Calculated properties

At the HSE06+D3 level, Al₂Au₂Se₃S [Pm, #6] shows a calculated band gap of 2.45 eV. At the DFT (PBEsol) level, RuLiSb₂O₆ [R3, #146] (remark: without LO-TO splitting) shows a top optical phonon of 544 cm⁻¹. At the HSE06 hybrid DFT level, WNbGe [P-62m, #189] (remark: doubtful: it includes the strain energy of another functional's geometry) shows an energy of formation of -0.26 eV per atom. According to DFT (PBEsol), B₂NP [P-4m2, #115] has a volume of 8.6 Å³ per atom. At the HSE06 hybrid DFT level, V3Mo2 [R-3m] shows a density of states within about 0.2 eV of the Fermi level of 0.555 states/eV per atom, a shear modulus (Hill average) of 85.39 GPa, a Young's modulus (Hill average) of 228.7 GPa, an elastic constant C11 of 355.0 GPa, an elastic constant C12 of 189.4 GPa and an elastic constant C13 of 189.8 GPa. At the GW (G₀W₀@HSE06) level, ordered Al₀.₁₂₅Ga₀.₈₇₅N [P3m1, #156] shows a calculated band gap of 3.97 eV. At the HSE06+D3(BJ) level, SiGeS4 [I41/a] shows a mean electron mass of 0.40 electron masses. At the B3PW91 level, In₂CuAsSe₂ [I-4m2, #119] (in the unit cell of CuIn₂AsTe₂) shows a calculated band gap of 0.23 eV. According to AM05, Hf₂OSe [R3m, #160] (remark: doubtful: it includes the strain energy of another functional's geometry) has an energy of formation of -1.57 eV per atom. According to PET-MAD-S 1.6 (machine-learned potential), L12 Rh₃Zr ((111) in-plane biaxial strain of +1.2%) has a lowest optical phonon at the zone centre (negative if imaginary) of 145.1 cm⁻¹. According to HSE06 hybrid DFT, Cd₃Be₃Se₂Te₄ [P3m1, #156] has a volume of 26.6 Å³ per atom. According to AM05, B₄N₂AsP [Pm, #6] (at 1.5 GPa) has a volume of 8.9 Å³ per atom. According to r2SCAN meta-GGA, ZrHf₃CN₃ [Pm-3m, #221] ((110) in-plane biaxial strain of +0.8%) has a calculated band gap of 0.00 eV. At the B3PW91 level, Na₂Mg₂PBi [P4mm, #99] shows a calculated band gap of 1.48 eV. At the r2SCAN meta-GGA level, Zn₂BeGe₃As₆ [C2, #5] shows a mean distance from the Be site to its 4 nearest neighbours of 2.262 Å. According to DFT (PBEsol), OsBa₂O₆ [P-3m1, #164] has a calculated band gap of 1.23 eV. At the r2SCAN+rVV10 level, Pb2O3 [P21/c] (+2% uniaxial strain along [100]) shows a volume of 15.5 Å³ per atom. Experimentally, unstrained Pb2O3 (P21/c) has a volume of 15.28 Å³/atom (diffraction). According to optB86b-vdW, Nb4Mo3Pt [Pmmm] has a calculated band gap of 0.00 eV. At the PET-OMat-S (machine-learned potential) level, Ni₂TiTaGe₄ [P4mm, #99] (at 10 GPa) shows a volume of 13.9 Å³ per atom. At the r2SCAN meta-GGA level, Pt₃NiCa₂ [R-3m, #166] (remark: without LO-TO splitting) shows a top optical phonon of 246 cm⁻¹. At the r2SCAN meta-GGA level, GaAl₂PO₇ [Cm, #8] shows a static permittivity of 7.6. At the MACE-MPA-0 (machine-learned potential) level, TiHf₂Li [P4/mmm, #123] (remark: without LO-TO splitting) shows a top optical phonon of 328 cm⁻¹. According to DFT (PBEsol), HgCaNaSb [F-43m, #216] has a volume of 26.1 Å³ per atom. According to HSE03+SOC, IrZrCa [P4/nmm, #129] has a calculated band gap of 0.00 eV.